We ran PBEsol on HfGeO4 in I41/a and found that its B_0 is 236 GPa. Experimentally, it has a bulk modulus of 242 GPa (high-pressure angle-dispersive powder X-ray diffraction).